First-principles data

* ScBC (P6_3/mmc): r2SCAN meta-GGA volume 9 Å³ per atom
* GaFeCs2S4 (C2): r2SCAN+rVV10 formation energy -1.1 eV per atom
* Ag2Te (P21/m): GGA-PBE calculated Eg^dir 2.49 eV
* Ni7O8 (Fm-3m), transition: Néel: r2SCAN+U fit to orders, Monte Carlo Néel temperature from energy mapping 302 K
* Pd3Co (Pnma): r2SCAN meta-GGA volume 14 Å³ per atom
* FeMn3Te4 (I-42m): r2SCAN+rVV10 volume 30 Å³ per atom
* LiGaS2 (I-42d): r2SCAN+rVV10 volume 20 Å³ per atom [observed: LiGaS2 (Pna21): volume 19.90 Å³/atom (diffraction)]
* PbO (P-42_1m): HSE06 hybrid DFT calculated energy gap 2.6 eV [observed: PbO (litharge (α, tetragonal), P4/nmm): band gap 1.9 eV]